First-principles data

Formula	Symmetry	System	Theory	Remark	Result	measured
V	Im-3m	(111) surface, 12.0 Å film	LDA	doubtful: it includes the strain energy of another functional's geometry	surface energy σ 2.94 J/m2	V (bcc, Im-3m): mean surface energy = 2.5 J/m²
V$_4$Rh	C2/m, #12	-	rev-vdW-DF2	-	DOS within ~0.2 eV of E$_F$ 0.850 states/eV per atom	-
AuAlS2	P2/c	-	PBEsol	without LO-TO splitting	highest-frequency Γ mode without LO–TO splitting 442 1/cm	-
Ga2SSeTe (010)	Cm, monoclinic	3.9 Å film	r2SCAN+D3(BJ)-ATM+SOC	-	computed min. direct gap 2.476 eV	-
Au$_4$Ag$_3$	Immm, #71	(001) surface, 10.0 Å film	r²SCAN	-	work function 4.94 eV	-
Sc$_2$PdAg	Fm-3m, #225	(110) surface, 9.4 Å film	PBEsol	-	DOS within ~0.2 eV of E$_F$ 0.912 states/eV per atom	-
Sr$_2$NiCu$_3$Si$_2$	P3m1, #156	(11-20) surface, 6.1 Å film	r²SCAN	-	mean nearest-neighbour distance 2.501 angstrom; vertical distance between the film's topmost and bottommost nuclei 4.961 angstrom; min. internuclear distance 2.239 angstrom	-
stannite Cu2CdSnSe4	I-42m	Pb substituting for Cu, 1 in 8	HSE06	-	computed largest E$_g$ near the Fermi energy 0.323 eV; computed HOMO-LUMO energy gap ΔE$_{HL}$ 0.000 eV	undoped Cu2CdSnSe4 (tetragonal, I-42m): band gap = 0.89 eV
Sr$_3$PtGa$_3$Ge$_2$	P-62m, #189	-	HSE06	doubtful	DOS within ~0.2 eV of E$_F$ 0.303 states/eV per atom	-
orthorhombic perovskite CdSnO$_3$	-	-	HSE03	-	computed band gap 2.38 eV	band gap = 3.0 eV (powder)
Ti$_3$VFe$_4$	P4/mmm, #123	(110) surface, 8.2 Å film	PBEsol	-	surface energy σ 2.70 J/m2	-
NiCu$_5$Al$_4$	P3m1, #156	point defect Si$_\text{Al}$ (site 1 of 4), 6.25% Si	PBEsol	-	spin polarization P close to the Fermi level -7.40 %; maximum site-projected spin moment 0.173 μ_B	-
LiZrMn$_2$Se$_6$	P-3m1, #164	-	rVV10	-	DOS within ~0.4 eV of E$_F$ 0.504 states/eV per atom; spin polarization P close to the Fermi level 21.92 %; maximum site-projected spin moment 3.454 μ_B	-
HgVO$_3$	P-1, #2	ultrathin sheet, 1 layer	r2SCAN+rVV10	-	conduction band minimum below the vacuum level 5.45 eV	-
Cr$_5$B$_2$P	Fmmm, #69	-	r²SCAN	-	DOS within ~0.4 eV of E$_F$ 0.928 states/eV per atom	-
Pb7SeTe6	P-1	neutral Se-on-Te antisite (site 2 of 3), 28-atom cell, from the pure elements	HSE06	doubtful: it includes the strain energy of another functional's geometry	formation energy -0.16 eV	-
fluorite-type PtSn2	Fm-3m	Mn substituting for Sn, 1 in 16	PBEsol	-	DOS within ~0.4 eV of E$_F$ 0.348 states/eV per atom; spin polarization P close to the Fermi level -0.40 %; M$_{tot}$ per cell 4.261 μ_B; maximum site-projected spin moment 3.985 μ_B	-
Cs$_2$ScCl$_5$	P4/mmm, #123	point defect S$_\text{Cl}$ (6-fold site), 1 in 20	AM05	doubtful: it includes the strain energy of another functional's geometry	substitution energy 2.90 eV	-
Rb$_2$CuAuI$_2$Br$_4$	Fmmm, #69	-	HSE06	doubtful: the cell and its end members may not have kept one structure	excess enthalpy over a mechanical mixture of I4/mmm Rb$_2$CuAuI$_6$ and I4/mmm Rb$_2$CuAuBr$_6$ -4.866 meV atom⁻¹	-
Sr$_3$Mg$_2$Cu$_2$As$_4$	P-3m1, #164	-	PBEsol	-	isotropic shear modulus μ (Hill approximation) 41.78 GPa; Young's modulus (Voigt–Reuss–Hill average) 101.1 GPa; C11 127.1 GPa; C12 36.43 GPa	-
Pt$_2$PdSn$_6$	P-3m1, #164	-	LDA	doubtful: it includes the strain energy of another functional's geometry	E$_{form}$ -0.48 eV per atom	-
UBiTe	P4/nmm, #129	-	PBEsol	-	DOS within ~0.4 eV of E$_F$ 2.236 states/eV per atom; spin polarization P close to the Fermi level 85.99 %; maximum site-projected spin moment 2.401 μ_B	-
Ta$_5$MoSi$_8$	Amm2, #38	-	PBEsol	-	computed band gap 0.00 eV	-
PbBiO$_2$Cl	Cmcm, #63	(110) surface, 15.3 Å film	HSEsol	-	computed band gap 3.20 eV	PbBiO2Cl (Cmcm): optical gap = 2.45 eV (at an unstated temperature, by diffuse reflectance, on a powder)